crystal; symmetry; system; functional; remark; result; experiment
Sr2PbSnO6; I4/m; at 6 GPa; DFT-r2SCAN; -; calculated band-gap energy 1.60 eV; -
WO3; Pm-3m; +3% uniaxial strain along [111], other dimensions held; DFT-PBE; without LO-TO splitting; highest phonon wavenumber at q = 0 (without LO–TO splitting) 544 cm^-1; -
Sn3SiGe2; Imm2; -2% biaxial strain in the (001) plane; DFT-PBE; doubtful; DOS within ~0.2 eV of E_F 0.106 states/eV per atom; -
ZrHfMgSrO₆; Pmm2; at 8 GPa; HSE06@PBE; -; calculated band-gap energy 4.47 eV; -
Zr₂Ba₃S₄Te₃; I4mm; -; RPBE; -; DOS within ~0.4 eV of E_F 0.166 states/eV per atom; -
GeBi2Te4; -; sheet, -0.8% uniaxial strain in its plane, at right angles to a shortest lattice vector; PW91; -; calculated minimum direct band gap 1.181 eV; -
Pb₂Li₇; Cmmm; uniaxial [100] strain of -0.75%; DFT-r2SCAN; -; longest Li–X distance (X = first-shell neighbor) 3.485 angstrom; -
Sc₂BiF₉; Cmmm; -; DFT-PBEsol; -; "lowest optical-branch frequency at the BZ center (negative for an imaginary mode) -152.1 cm^-1; average high-frequency dielectric constant 2.405; long-wavelength index of refraction (isotropic average) 1.551"; -
Al₃PAs₂; P3m1; -; DFT (LDA); -; "elastic stiffness constant C13 40.02 GPa; elastic stiffness constant C33 156.8 GPa; elastic stiffness constant C44 39.54 GPa; Poisson's ratio (Voigt–Reuss–Hill average) 0.261; estimated Vickers hardness (empirical correlation) 6.780 GPa; longitudinal wave velocity of the polycrystalline aggregate 6.421 km s⁻¹"; -
rutile-type magnesium dihydride; -; -; DFT-PBEsol; -; "lowest optical-branch frequency at the BZ center (negative for an imaginary mode) 181.2 cm^-1; average high-frequency dielectric constant 4.176; long-wavelength index of refraction (isotropic average) 2.044; birefringence n_∥ − n_⊥ relative to the optic axis 0.012"; refractive index 1.95 (alpha, rutile type, at 589.3 nm, in the basal plane, optical measurement)
CuPt; P4/mmm; at 12 GPa; PET-OMat-S (machine-learned potential); without LO-TO splitting; highest phonon wavenumber at q = 0 (without LO–TO splitting) 253 cm^-1; -
BaS2; C2/c; +2% biaxial strain in the (001) plane; PET-OMAD-S+D3(BJ) (machine-learned potential); -; "ΔE vs. the undeformed cell 3.095 meV atom⁻¹; mean biaxial stress (tension positive) 0.877 GPa"; -
Mn₂CdMgO₄; Pm; -; DFT-PBEsol; -; "density 4.785 g/cm3; ⟨d_NN⟩ 2.020 angstrom; a 5.474 angstrom; unit cell dimension b 3.381 angstrom; lattice parameter c 5.824 angstrom; conventional-cell β 90.26 deg"; -
Nb₂CSi; R3̄m; -; PET-OMat-S (machine-learned potential); -; "elastic stiffness constant C44 26.31 GPa; Poisson's ratio (Voigt–Reuss–Hill average) 0.404; longitudinal wave velocity of the polycrystalline aggregate 5.912 km s⁻¹; polycrystalline transverse sound velocity 2.369 km s⁻¹; Debye characteristic temperature from elastic data 328.3 K"; -
InCuAuCo; F4̄3m; -; DFT (LDA); -; "density 12.81 g/cm3; ⟨d_NN⟩ 2.634 angstrom; a 6.083 angstrom; ⟨d⟩ from the Au site to its 8 NNs 2.634 angstrom"; -
Rb5PH2; P4/mmm; -; PET-OMat-S+D3(BJ) (machine-learned potential); -; mean atomic volume 37.2 Å3/atom; -
Sn₄Ni₃; C2/m; uniaxial [010] strain of -1%; DFT-PBE; -; "longest Ni–X distance (X = first-shell neighbor) 2.801 angstrom; mean lateral strain ε_lat 0.356 %"; -
Ti₂AlAgO₆; P4/mmm; -; DFT-PBE; -; mean atomic volume 11.3 Å3/atom; -
Bi₂S₃ (bismuth sulphide); -; ultrathin sheet; r²SCAN+D3(BJ); -; ionization potential 6.63 eV; -
Nb₄C₃N; Fmm2; -; DFT-r2SCAN; -; "a 5.720 angstrom; unit cell dimension b 6.066 angstrom; lattice parameter c 10.49 angstrom; density 7.691 g/cm3; ⟨d_NN⟩ 2.247 angstrom"; -
SnZnBeGeP₄; I4̄; sheared by +2.25% between the [001] and [110] axes; DFT-PBEsol; -; "directional harmonic mean hole mass ⟨1/m_h*⟩⁻¹ 0.225 m₀; ΔE vs. the undeformed cell 1.980 meV atom⁻¹; shear stress σ_s 1.441 GPa"; -
Ni₂PClBr₂; -; ultrathin sheet, +3% in-plane uniaxial strain perpendicular to the shortest lattice vector; DFT-PBE; doubtful; work function 5.58 eV; -
GeSb2SeTe3; -; sheet, +2% uniaxial strain along a shortest lattice vector, other dimensions held; r²SCAN+rVV10; doubtful; conduction band minimum below the vacuum level 5.38 eV; -
monoclinic BaBiO3; C2/m; +1% biaxial strain in the (100) plane; DFT-PBE; -; "longest O–X distance (X = first-shell neighbor) 2.337 angstrom; (100) out-of-plane strain -0.668 %"; -